Simulation summary

Within HSE03, Sr10N4SeS3 [P1] (biaxial ε_∥ = -2%, (010) plane) is found to have a calculated band gap E_g of 1.5 eV. Within PBEsol+SOC, CeAuOS [Cmme] (shear strain of +5.4% between the [010] and [001] directions) is found to have a density of states within about 0.2 eV of the Fermi energy of 1.724 states/eV per atom, a maximum local spin moment of 0.642 μ_B and a maximum absolute m_orb over all atomic sites of 0.714 μ_B. In5AlN3As3 [P3m1] was studied in DFT (r2SCAN), where its volume equals 21 Å³/atom. PbTi3O7 [P21/m] (+1.5% uniaxial strain along [010]) was studied in GFN1-xTB (tight binding), where its strain energy equals 1.311 meV/atom and its uniaxial stress (tension positive) equals 2.595 GPa. Within DFT (r2SCAN), Ga5Al2P4Sb3 [R3m] (biaxial ε_∥ = +1.2%, (10-10) plane) is found to have a volume of 24 Å³/atom. Within DFT (LDA), C6H8Cl6Cu2N4 [P-1] (remark: not the ground state) is found to have a calculated band gap E_g of 0.0 eV. Y6Rh2Al5SnGe4 [Amm2] was studied in r²SCAN-L, where its density of states within about 0.4 eV of the Fermi energy equals 0.374 states/eV per atom. MoPt [Pmma] was studied in hybrid DFT (HSE06) (remark: doubtful: it includes the strain energy of another functional's geometry), where its ΔH_f equals -0.4 eV per atom. Ni2SnSb [P-6m2] was studied in DFT (LDA) (remark: doubtful: it includes the strain energy of another functional's geometry), where its ΔH_f equals -0.3 eV per atom. VTa2TiN4 [P3m1] was studied in MACE-MPA-0 (machine-learned potential), where its volume equals 10 Å³/atom. FeCo3Ni2 [Amm2] was studied in HISS, where its calculated band gap E_g equals 0.0 eV. In the lab, unstrained TlFeSe2 (C2/m) shows a volume of 25.75 Å³/atom (diffraction). TlFeSe2 [C2/m] (-1% [010] uniaxial strain) was studied in DFT (PBEsol) (remark: not the ground state; doubtful), where its volume equals 23 Å³/atom. SnC2O4 [C2/c] (biaxial ε_∥ = -0.5%, (001) plane) was studied in hybrid DFT (HSE06), where its calculated smallest valence-to-conduction band gap at the same k-point equals 3.746 eV. Within PET-OMat-S (machine-learned potential), VNi [P4/mmm] is found to have a volume of 12 Å³/atom. InBi3STe5 [Cm] was studied in BEEF-vdW, where its volume equals 37 Å³/atom. Within PET-OMAD-S (machine-learned potential), Na3Nb2S11 [C2/c] is found to have a volume of 24 Å³/atom.